First-principles data

In the lab, InSe (P-6m2) shows a band gap of 1.31 eV (4 K, near-band-edge photoluminescence peak). According to optB86b-vdW, epsilon-InSe (space group P-6m2) has a calculated min. direct gap of 0.223 eV. At the MACE-MPA-0 (machine-learned potential) level, orthorhombic Sr₂PdO₃ (space group Immm) ((100) in-plane biaxial strain of +1.5%) (remark: without LO-TO splitting) shows a highest-frequency Γ mode without LO–TO splitting of 476 cm⁻¹. Experimentally, unstrained AuAl2 (Fm-3m) has a volume of 18.00 Å³/atom (diffraction). At the LAK level, purple plague (AuAl2) (space group Fm-3m) (-1% uniaxial strain along [111]) shows a V/N of 18.3 Å^3/atom. According to PBE+D3, rhombohedral AuSbAsBr (space group R3m) has a calculated min. direct gap of 0.937 eV. According to MACE-MPA-0 (machine-learned potential), trigonal V₄Al₂CO (space group P3̄m1) has a Hill shear modulus of 107.2 GPa, a VRH-averaged elastic modulus E of 269.4 GPa, an elastic stiffness constant C11 of 299.9 GPa, an elastic stiffness constant C12 of 123.2 GPa, an elastic stiffness constant C13 of 113.2 GPa and an elastic stiffness constant C33 of 364.1 GPa. At the DFT-PBE level, trigonal ordered In₀.₅Al₀.₅P (space group P3m1) ((0001) in-plane biaxial strain of +0.5%) shows a V/N of 23.7 Å^3/atom. At the DFT-PBE level, monoclinic NiSnNb₂O₈ (space group C2/m) (fixed NiSnV₂O₈ cell) shows a magnetic moment per atom of 0.17 μB per atom. According to DFT-PBE, monoclinic Rb₂N₂O₃Se₂S (space group Pm) ((001) in-plane biaxial strain of +1.6%) (remark: doubtful) has a hole effective mass (harmonic mean over directions) of 3.437 m₀. Experimentally, unstrained MoTe2 (P63/mmc) has a smallest direct gap of 1.03 eV (room-temperature photoluminescence). At the DFT-PBE level, 2H-molybdenum(IV) telluride (uniaxial [11̄00] strain of +3.6%, laterally clamped) shows a calculated min. direct gap of 0.823 eV. According to DFT-PBE, Ta2SiS (space group Amm2) has a V/N of 16.8 Å^3/atom. Experimentally, Al (Fm-3m) has a C44 of 28 GPa (single crystal, 300 K). According to DFT (LDA), Al (space group Fm-3m) has an elastic stiffness constant C44 of 33.07 GPa. According to PET-OMAD-S (machine-learned potential), orthorhombic Ba₂Ru₂N₃F₃ (space group Fmm2) (+1.6% axial strain in the [100] direction) has a V/N of 18.7 Å^3/atom. At the GLLB-SC level, TiZrS4 (space group P3m1) (-0.75% uniaxial strain along [11-20]) shows a calculated electronic band gap of 0.90 eV. At the MACE-MPA-0 (machine-learned potential) level, hexagonal HfW₄C₅ (space group P6̄m2) shows a formation energy of -0.13 eV atom⁻¹. At the HSE06@PBE level, trigonal ordered Sn₀.₂Si₀.₈C (space group P3m1) (under 6 GPa pressure) shows a calculated electronic band gap of 1.42 eV. According to DFT-PBEsol, hcp Pd (space group P63/mmc) has an electronic DOS in a window of about ±0.2 eV centered on the Fermi energy of 2.356 states/eV per atom and a ⟨vF⟩ of 2.487 10⁵ m/s. At the MACE-MPA-0 (machine-learned potential) level, tetragonal FeCo₂PdNi₄ (space group P4̄m2) (remark: without LO-TO splitting) shows a highest-frequency Γ mode without LO–TO splitting of 241 cm⁻¹. At the DFT-PBE level, tetragonal tin difluoride (space group P4₁2₁2) (-0.8% axial strain in the [100] direction) shows a ΔE vs. the undeformed cell of 0.016 meV/atom and a σ_uniaxial (tensile > 0) of -0.065 GPa. According to MACE-MPA-0+D3(BJ) (machine-learned potential), La2GeBr2 (space group R-3m) (remark: without LO-TO splitting) has a highest-frequency Γ mode without LO–TO splitting of 183 cm⁻¹. According to HSE06@PBE, monoclinic In₆P₅As (space group Cm) has a calculated electronic band gap of 0.89 eV. At the AM05 level, cubic Pt₃Au (space group Pm3̄m) (fixed Fe₃Au cell) shows a ⟨vF⟩ of 4.800 10⁵ m/s, a Hill shear modulus of 165.9 GPa, a VRH-averaged elastic modulus E of 460.0 GPa, an elastic stiffness constant C11 of 793.4 GPa, an elastic stiffness constant C12 of 612.7 GPa and an elastic stiffness constant C44 of 249.0 GPa. At the DFT-PBE level, orthorhombic La₃CeO₄ (space group Amm2) (under 15 GPa pressure) shows a calculated electronic band gap of 0.00 eV. According to DFT-PBEsol, monoclinic ordered Sn₀.₆Ge₀.₁Si₀.₃ (space group Cm) has a formation energy of 0.10 eV atom⁻¹. At the GW (G0W0 from PBE) level, tetragonal LiCaSb (space group P4/nmm) shows a calculated min. direct gap of 1.748 eV.